Calculated properties

According to PBE+D3(BJ), the ordered Si1.5Ge0.5C (100) surface [I-4m2] (9.8 Å thick) has a mean density of states in a window of roughly ±0.2 eV centred on EF of 0.128 states/eV per atom.

At the r2SCAN+rVV10 level, a fluorine atom occupying a carbon lattice site in hexagonal WC [P-6m2] (1 of 18 replaced) shows a substitution energy of 1.1 eV.

At the HSE06@PBE level, the neutral oxygen vacancy (site 2 of 3) in Mg3H4O5 [P-3m1] (cell size N_atoms = 48) shows a computed maximum gap around the Fermi energy of 5.930 eV and a computed energy separation between the highest filled and lowest empty states of 5.930 eV.

According to DFT-PBEsol, a neutral Pt interstitial in orthorhombic PtSi [Pnma] (32-atom cell) has a mean density of states in a window of roughly ±0.4 eV centred on EF of 0.243 states/eV per atom.

According to PBE+D3, the ZnBe3O4 (010) surface [Amm2] (17.0 Å thick) (remark: doubtful: it includes the strain energy of another functional's geometry) has a γ_surf of 1.6 J m⁻².

At the DFT-PBEsol level, the ordered Ge0.75Sn0.25 (10-10) surface [P-3m1] (H-terminated 3.6 Å slab) shows a film thickness t between the outermost non-hydrogen atom centers of 2.292 angstrom and a closest contact distance among atoms other than hydrogen of 2.430 angstrom.

In the lab, bulk TiS3 (P21/m) shows an optical gap of 1.0 eV (rounded literature value). At the DFT (LDA) level, an isolated sheet of TiS3 [P2_1/m] (1 layer thick) shows a computed band gap of 0.2 eV.

At the DFT (LDA) level, ZrTi2CN2 [I4mm] shows a mean density of states in a window of roughly ±0.2 eV centred on EF of 0.336 states/eV per atom.